First-principles data

crystal & space group & case & measured & functional & remark & result \\
\hline
Hf2TaS5Te & P3m1 & neutral S vacancy (site 4 of 5), 36-atom cell & - & DFT (LDA) & - & density of states N(E) averaged over approximately EF ± 0.4 eV 0.473 states/eV per atom \\
Ag3Co4Ir & #156 & (11-20) face, 4.0 Å film & - & DFT (r2SCAN) & - & specific surface energy 1.72 J m⁻² \\
BaPdZn2 & Cmcm & (001) surface, 11.3 Å film & - & r2SCAN+SOC & - & work function 3.46 eV \\
KCsS & #129 & (100) face, 10.1 Å film & - & HSEsol & - & computed E_gap 2.49 eV \\
beta-silver aluminate & - & Ga dopant on an Ag site, 12.5% Ga & - & DFT (PBEsol) & - & lattice parameter a 5.473 Å; lattice parameter b 6.961 Å; c-axis length 5.259 Å; mean distance between the dopant and its 4 nearest neighbours 2.281 Å; relative change in volume per atom -0.521 % \\
RhV7 & #139 & - & - & DFT (r2SCAN) & - & lattice parameter a 4.205 Å; c-axis length 11.91 Å \\
inverse spinel cobalt orthotitanate & #74 & - & Co2TiO4 (alloy, Fd-3m): ordered moment 2.11 μB (for Co, 1.6 K, neutron powder diffraction) & HISS & not the ground state & computed widest band gap in the vicinity of the Fermi level 3.109 eV; computed ε(lowest unoccupied) − ε(highest occupied) 3.109 eV; maximum spin magnetic moment on a single atom 2.696 μB \\
Al3GaBAs5 & #44 & (100) face, 7.7 Å film & - & hybrid DFT (HSE06) & - & specific surface energy 0.73 J m⁻² \\